Within r2SCAN+rVV10, Ga3 Na1 Te5 (space group #155) is found to have a volume per atom of 31 Å^3/atom. As measured, it has a volume of 30.28 Å³/atom (diffraction).
Cu1 Pt3 Sr4 (space group #25) was studied in r²SCAN, where its volume per atom equals 27 Å^3/atom.
Within r²SCAN, Ga2 Ge1 La1 (space group #123) is found to have a volume per atom of 22 Å^3/atom.
C2 Ge1 In1 Ti4 (space group #187) was studied in r²SCAN, where its volume per atom equals 14 Å^3/atom.